Computed values

HfSn3O8 [I-42m, #121], at the lattice parameters of HfZr3O8
functional: HSE06
calculated direct gap Eg,dir: 3.597 eV

NaBiO2 [C2/c, #15]
functional: HSE06@PBE
calculated direct gap Eg,dir: 2.010 eV

ZrSn3S8, 2D sheet
functional: HSE06
calculated direct gap Eg,dir: 2.082 eV

WMo3Se3Te5 [P3m1, #156]
functional: LDA
calculated direct gap Eg,dir: 0.441 eV

β-silicon nitride, +1% (0001) biaxial strain, out-of-plane dimension fixed
functional: GGA-PBE
calculated direct gap Eg,dir: 4.541 eV
experiment: unstrained Si3N4 (cubic spinel, Fd-3m): band gap 4.8 eV (powder, soft X-ray absorption and emission spectroscopy)

ZrO2 [P42/nmc], +2% uniaxial strain along [100], other dimensions held
functional: HSE06@PBE
calculated direct gap Eg,dir: 6.039 eV
experiment: ZrO2 (tetragonal, P42/nmc): smallest direct gap 5.87 eV (film, nanostructure, 5 nm layers in Al2O3 nanolaminate, Al2O3 absorption subtracted, optical transmission and reflection)

ordered In0.5Al1.5O3 [Cm, #8], (100)-plane biaxial strain: -1.5%
functional: WC
calculated direct gap Eg,dir: 3.450 eV

titanium orthosilicate (TiSiO4) [Cmmm, #65], P = 5 GPa
functional: GW (G0W0@PBE)
calculated direct gap Eg,dir: 2.898 eV

tin dioxide (SnO2) [P4_2/nmc, #137]
functional: HSE06
calculated direct gap Eg,dir: 2.292 eV
experiment: SnO2 (P42/mnm): band gap 3.6 eV (300 K, optical)

InGaAl4N6 [P3m1, #156], +2.4% (11-20) biaxial strain, out-of-plane dimension fixed
functional: HSE06@PBE
calculated direct gap Eg,dir: 2.306 eV

ordered Sn0.75Ge0.25O2 [Pmmm, #47], (001)-plane biaxial strain: -1.5%
functional: HSE06@PBE
calculated direct gap Eg,dir: 2.897 eV

MgCu2Se2 [P-4m2, #115]
functional: r²SCAN
remark: doubtful: the gap is so narrow that the bands may be crossed or inverted
calculated direct gap Eg,dir: 0.128 eV

RbSrLaTeO6 [F-43m]
functional: HSE06@PBE
calculated direct gap Eg,dir: 4.949 eV

Na2TaNbO6 [P4/mmm]
functional: r²SCAN
calculated direct gap Eg,dir: 2.496 eV

Ba2ZrTiO6 [Fm-3m, #225]
functional: HSE06
calculated direct gap Eg,dir: 3.913 eV

Ga2Al2PAs3 [P-4m2, #115], (001)-plane biaxial strain: +1%
functional: r²SCAN+D3(BJ)-ATM
calculated direct gap Eg,dir: 1.547 eV

ordered In1.5Ga0.5O3 [R3, #146], (0001)-plane biaxial strain: +1%
functional: HSE06@PBE
calculated direct gap Eg,dir: 2.905 eV

Pb2HfSnO6 [P4/mmm, #123], P = 5 GPa
functional: r²SCAN
calculated direct gap Eg,dir: 3.042 eV

beta-GaS [P63/mmc], started as P63/mmc
functional: LDA
calculated direct gap Eg,dir: 1.417 eV
experiment: smallest direct gap 2.92 eV (modulated reflectance at room temperature)

ordered Mg0.5Zn0.5O [P3m1, #156], (0001)-plane biaxial strain: +2%
functional: GW (G0W0@PBE)
calculated direct gap Eg,dir: 3.345 eV
experiment: Mg0.5Zn0.5O (alloy, P63mc): band gap 4.5 eV (film)

AlBN2 [P3m1, #156], +1.2% [0001] uniaxial strain
functional: BLYP
calculated direct gap Eg,dir: 5.113 eV

GeSi2 [P3m1, #156]
functional: HSE03
calculated direct gap Eg,dir: 1.117 eV

alpha-platinum dioxide [P-3m1, #164], (0001)-plane biaxial strain: +3.6%
functional: PBE0@PBE
calculated direct gap Eg,dir: 3.757 eV

BiSbIBr5, 2D sheet
functional: HSE06@PBE
calculated direct gap Eg,dir: 3.299 eV